PuCl₆ [R3̄] by r²SCAN+rVV10 shifted to the HSE06 gap -> ordinary refractive index at 589 nm 2.97, index of refraction along c at a wavelength of 589 nm 2.91
PtRbCsS₂ [Imm2] by r²SCAN+rVV10 -> electron effective mass 1.10 m0
Tl2NdSmSe4 [P2/m] by r²SCAN+rVV10 shifted to the HSE06 gap (remark: 4f levels left out) -> theoretical absorption onset energy minus bandgap 1.05 eV, direct-transition absorption onset at α = 10 × 10⁴ cm⁻¹ 3.43 eV, absorption coefficient at 589 nm from direct transitions 0.00 per μm, ideal solar cell efficiency for a 0.5 μm thick absorber with direct absorption only 5.3 %
GaPd₄Mn₂Sb [R3̄m] by r2SCAN -> per-atom electron population of the occupied Mn(3d) states 5.5, EF-referenced center of mass of the occupied Mn 3d partial DOS -3.47 eV, per-atom electron population of the occupied Pd(4d) states 9.4, EF-referenced center of mass of the occupied Pd 4d partial DOS -3.57 eV, per-atom electron population of the occupied Ga(4s) states 1.2, EF-referenced center of mass of the occupied Ga 4s partial DOS -7.40 eV
Sc₄P₃S [Cmmm] by r2SCAN -> plasma energy ħω_p 4.11 eV, square root of the mean-square Fermi velocity 7.42 ×10⁵ m/s, electrical resistivity times electron MFP 21.8 ×10⁻¹⁶ Ω m², min. plasma freq. 4.07 eV, largest intraband plasma frequency 4.15 eV, ρ × λ (best axis) 21.4 ×10⁻¹⁶ Ω m²
Yb₂Na₂B₂TeO₁₀ [P2₁/c] by r2SCAN -> net magnetization 0.00 μ_B/atom
Ni₄YAs₂ [P4₂/mnm] by r2SCAN -> single-crystal elastic constant C11 223 GPa, single-crystal elastic constant C12 118 GPa, single-crystal elastic constant C13 126 GPa, single-crystal elastic constant C33 261 GPa, single-crystal elastic constant C44 80.8 GPa, single-crystal elastic constant C66 78.6 GPa
RhYSr₃O₆ [R3̄c] by r2SCAN -> in-plane (ab) hole effective mass 5.0 m0, c-axis hole mass mh,c 6.2 m0
C₈H₈Br₂ [P2₁/c] by r2SCAN -> bandgap (r2SCAN, SOC not included) 3.25 eV
SnNbTiB [P6̄m2] by r2SCAN -> electronic density of states N(EF) with SO coupling 0.35 per eV per atom
AgCs₂I₅ [Fmmm] by r²SCAN+rVV10 -> hole effective mass along the b axis 0.11 m0, c-axis hole mass mh,c 0.73 m0, hole effective mass along the a axis 46 m0
SnNi₃La₄ [Pmm2] by r2SCAN -> mean Bader effective charge QB of La 1.12 e, mean Bader effective charge QB of Ni -1.08 e, mean Bader effective charge QB of Sn -1.24 e
C₁₆H₁₆BClFeO₃ [P1̄] by r²SCAN+rVV10 -> electric field gradient Vzz at Cl 18.3 ×10²¹ V/m², EFG asymmetry parameter η at the Cl site 0.53, magnitude of CQ(Cl) 36.1 MHz, position of the highest-frequency peak in the chlorine NQR spectrum 18.9 MHz
Pt₄PdMnAs [P4/mmm] by r2SCAN -> net magnetization 0.66 μ_B/atom
Zn₈Ir₃ [C2/m] by r2SCAN -> plasma energy ħω_p 4.44 eV, square root of the mean-square Fermi velocity 6.62 ×10⁵ m/s, electrical resistivity times electron MFP 17.6 ×10⁻¹⁶ Ω m², min. plasma freq. 3.92 eV, largest intraband plasma frequency 5.22 eV, ρ × λ (best axis) 13.6 ×10⁻¹⁶ Ω m²
Ga₂Ir₂NiCrTi₂ [P4̄m2] by r2SCAN -> net magnetization 0.14 μ_B/atom
Sn₁₂CaNa₁₀ [I4̄3m] by r2SCAN -> mean Bader effective charge QB of Na 0.81 e, mean Bader effective charge QB of Ca 1.34 e, mean Bader effective charge QB of Sn -0.79 e
Fe₃(SO₄)₂(OH)₅·2H₂O [P1] by r²SCAN+U+rVV10 -> largest spin magnetic moment in an atom-centered sphere 4.02 μ_B
Ag₂RuMg₈ [Immm] by r2SCAN -> electric field gradient Vzz at Ru -3.85 ×10²¹ V/m², EFG asymmetry parameter η at the Ru site 0.91, magnitude of CQ(Ru) 42.8 MHz, position of the highest-frequency peak in the ruthenium NQR spectrum 11.5 MHz, electric field gradient Vzz at Ag 2.83 ×10²¹ V/m², EFG asymmetry parameter η at the Ag site 0.52
FeBi₃O₇ [P2₁] by r2SCAN -> mean atomic spin moment of iron including its induced spin density 4.9 μ_B
AgBaF₄ [Cmcm] by r2SCAN -> single-crystal elastic constant C11 104 GPa, single-crystal elastic constant C12 17.8 GPa, single-crystal elastic constant C13 51.5 GPa, single-crystal elastic constant C22 31.9 GPa, single-crystal elastic constant C23 29.6 GPa, single-crystal elastic constant C33 76.6 GPa
Cr₃Tl₂O₁₂ [Pbcn] by r2SCAN -> mean atomic volume 14.6 Å³ per atom [lab value: volume = 14.35 Å³/atom (293 K, diffraction)]
Ag₂NiMg₆ [P6̄2m] by r2SCAN -> L* (CIELAB colour) 89, a* value -1, CIELAB b* (+ yellow, − blue) -3, CIELAB chroma 3
Zn₅AuNi₂Mg₂ [P4/mbm] by r2SCAN -> theoretical SOC-corrected band gap 0.00 eV